Computed values

Calculations on Zr substituting for Y in YGe3 in C2/c (1 in 8) with DFT (r2SCAN) yield a DOS within ~0.4 eV of E<sub>F</sub> of 0.295 states/eV per atom.
Experiment gives Mo (Im-3m) a mean surface energy of 1.96 J/m² (at melting point). With spline MEAM (force field), we obtain for the (110) surface of Mo in Im-3m (15.5 Å film) a surface energy per unit area of 2.62 J/m2.
Calculations on BiNbO4 in P2/c with MACE-MPA-0+D3(BJ) (machine-learned potential) yield a lowest zone-centre optic mode frequency (negative when imaginary) of 71.31 cm^-1.
In experiments on Ge2SSe (alloy, Pnma), the ionisation energy is 5.6 eV (XPS). With DFT (LDA), we obtain for a freestanding sheet of Ge<sub>2</sub>SSe in No. 11 (3-layer) an E<sub>vac</sub> − E<sub>VBM</sub> of 4.93 eV.